Calculated properties

Calculations on PdZr2Si2 in Immm with MACE-MPA-0 (machine-learned potential) (remark: without LO-TO splitting) yield a top optical phonon of 358 cm⁻¹. With PBEsol, we obtain for Ga3IrLa in I4mm (remark: without LO-TO splitting) a top optical phonon of 234 cm⁻¹. Calculations on lithium nitrate in R-3c with HSEsol yield a volume of 9.3 Å³ per atom. Calculations on carbon in Fd-3m (under biaxial strain of +1.5% in the (110) plane) with HSEsol yield a calculated band gap of 5.05 eV. In experiments on unstrained C (diamond, Fd-3m), the band gap is 5.47 eV. Calculations on PbZr2GeS6Se2 in Cm (under biaxial strain of +0.5% in the (100) plane) with r2SCAN+D3(BJ) yield a longest distance from Zr to its first shell of neighbours of 2.872 Å and a strain normal to the (100) plane of -0.523 %. With r2SCAN, we obtain for Bi4Mg5Sr in P-3m1 a hole mass (harmonic mean over directions) of 0.114 m_e. Calculations on Zn2BeMnO4 in I-42m (-0.8% uniaxial strain parallel to [110]) with PBEsol yield a lowest optical phonon at the zone centre (negative if imaginary) of 132.0 cm⁻¹. With HSE12s, we obtain for ordered YGa1.5Al1.5 in Pmmm a calculated band gap of 0.00 eV. Calculations on Ta8Pd in I4/mmm with HISS yield a volume of 17.6 Å³ per atom. Calculations on chalcopyrite zinc silicon nitride with SCAN yield a hole mass (harmonic mean over directions) of 1.178 m_e. With r2SCAN, we obtain for ScKO2 in P4/nmm a density of 2.898 g/cm³, a mean distance to the nearest neighbour of 2.138 Å, a lattice constant a of 3.956 Å, a lattice constant c of 8.498 Å and a mean distance from the K site to its 5 nearest neighbours of 2.808 Å. When ScKO2 (α-NaFeO2 type, R-3m) is measured, the density is 3.46 g/cm³ (powder). Calculations on ZnGa3Si4 in Imm2 with vdW-DF2 yield a density of states within about 0.2 eV of the Fermi level of 0.383 states/eV per atom.